Simulation summary

| Compound | Space group | Case | Method | Remark | Longitudinal sound velocity v_l (polycrystalline) [km s⁻¹] | Isotropic aggregate V_S [km s⁻¹] | Elastic Debye temperature θ_D [K] | experiment |
|---|---|---|---|---|---|---|---|---|
| LaB6 | Pm-3m, cubic | on the lattice of CaB6 | PET-OMat-S (machine-learned potential) | - | 8.415 | 5.080 | 771.6 | unstrained LaB6 (Pm-3m): Debye temperature 885 K |
| NbVO4 | Pmc21 | - | DFT-PBEsol | - | 4.528 | 2.197 | 322.7 | - |
| Ba2CrNbO6 | Fm-3m | - | PET-OMat-S (machine-learned potential) | not the ground state | 6.634 | 3.878 | 535.6 | - |
| TiTa2Mo | P4/mmm, tetragonal | - | DFT-PBEsol | - | 4.330 | 1.715 | 226.6 | - |
| Nb2TaMo | Fm-3m, cubic | - | SevenNet-l3i5 (machine-learned potential) | - | 4.635 | 1.428 | 186.4 | - |
| MnRu5Sn6 | C2/m, monoclinic | - | DFT-r2SCAN | - | 5.045 | 2.712 | 334.0 | - |
| Ti6Ga2S | Fm-3m | - | MACE-MPA-0 (machine-learned potential) | - | 5.670 | 2.596 | 338.8 | - |
| Au2Se | Pn-3m, cubic | - | PET-OMAD-S (machine-learned potential) | - | 2.904 | 0.876 | 98.22 | - |
| TiRuRhB | F-43m, cubic | - | PET-OMat-S (machine-learned potential) | - | 6.242 | 2.893 | 420.6 | - |
| MnFe8Pd3 | Pmmm, orthorhombic | - | DFT-PBEsol | - | 5.544 | 2.720 | 391.7 | - |
| NbRh3B | Pm-3m | - | PET-MAD-S 1.6 (machine-learned potential) | - | 5.935 | 3.076 | 429.8 | - |
| AgSbTe2 | R-3m, rhombohedral | - | DFT-PBEsol | - | 3.469 | 1.692 | 188.8 | AgSbTe2 (alloy, Fm-3m): longitudinal speed of sound 2.758 km/s (97% dense, ultrasonic pulse-echo), transverse speed of sound 1.629 km/s (97% dense, ultrasonic pulse-echo) |
| RhAl | P213, cubic | on the lattice of PdAl | DFT-PBEsol | - | 5.862 | 3.186 | 436.4 | - |
| PtCo3Al | Imm2, orthorhombic | on the lattice of PtCu3Al | DFT-r2SCAN | - | 4.825 | 2.377 | 340.3 | - |
| CdCr2Te4 | Fd-3m, cubic | - | MACE-MPA-0 (machine-learned potential) | - | 3.566 | 1.756 | 191.2 | - |
| Rh2CoPb | I4/mmm, tetragonal | - | DFT-r2SCAN | doubtful: it relaxed to a cell whose proportions differ from the given one's by over 8% | 4.293 | 1.871 | 252.8 | - |